Ti3Pt3PbSi2 (Imm2)
functional: HSE06 hybrid DFT
computed lowest direct bandgap: 1.585 eV

Zr4PtCu (Cmmm)
functional: r2SCAN meta-GGA
remark: without LO-TO splitting
highest phonon wavenumber at q = 0 (without LO–TO splitting): 218 cm-1

Ta2Mo3 (Fmmm)
functional: r2SCAN meta-GGA
lowest zone-center optical phonon frequency (negative if imaginary): 81.15 cm-1

CaAu2O4 (I41/a)
functional: PET-OMat-S (machine-learned potential)
V/N: 13.5 Å³ per atom
experiment: volume 12.86 Å³/atom (diffraction)

Sc2TiN3 (Immm), fixed Sc2ZrN3 cell
functional: r2SCAN meta-GGA
density of states within about 0.2 eV of the Fermi energy: 0.279 states/eV per atom

Ti2RhCuAl2 (P-6m2)
functional: GGA-PBEsol
elastic stiffness coefficient c33: 197.6 GPa
elastic stiffness coefficient c44: 27.09 GPa
direction-averaged Drude plasma frequency: 3.901 eV
free-carrier plasma energy in the ab plane: 2.672 eV
bare c-axis plasma frequency ωp,c: 5.601 eV
⟨ρλ⟩ (orientational average): 10.76 10⁻¹⁶ Ω m²

CuSiSO2 (Pmc21)
functional: rVV10
density of states within about 0.2 eV of the Fermi energy: 0.342 states/eV per atom
degree of spin polarisation around EF: -58.97 %

Sc2PS (C2/m)
functional: r2SCAN-L
density of states within about 0.4 eV of the Fermi energy: 0.399 states/eV per atom

TlPS3 (Immm)
functional: revPBE0
computed band-gap energy: 3.60 eV

CsLiZnS2 (I-4m2)
functional: HSE06 hybrid DFT
lattice constant a: 4.060 angstrom
lattice parameter c: 14.19 angstrom
crystallographic density Dx: 3.823 g cm⁻³
mean nearest-neighbor separation: 2.656 angstrom
mean Zn–neighbor distance (4 nearest neighbors): 2.408 angstrom

CsInBr2 (R-3m)
functional: DFT-LDA
heat of formation: -1.39 eV/atom

Ca2SnTe3 (Immm), -1% [010] uniaxial strain
functional: GGA-PBEsol
remark: doubtful
average electronic part of the relative permittivity: 12.70
directionally averaged long-wavelength refractive index: 3.563

FrCsBr2Cl2 (P-1)
functional: r2SCAN meta-GGA
V/N: 43.0 Å³ per atom

gamma-gallium selenide
functional: HSE06+D3
lowest zone-center optical phonon frequency (negative if imaginary): 58.96 cm-1

Ga2Al2BP5 (R3m)
functional: GGA-PBEsol
transverse wave speed cT in a polycrystalline solid: 4.061 km/s
elastic-constant Debye temperature TD: 507.8 K

Bi2WO6 (Aea2), -0.75% uniaxial strain along [010]
functional: r2SCAN meta-GGA
V/N: 13.9 Å³ per atom
experiment: unstrained Bi2WO6 (Pca21): volume 13.55 Å³/atom (diffraction)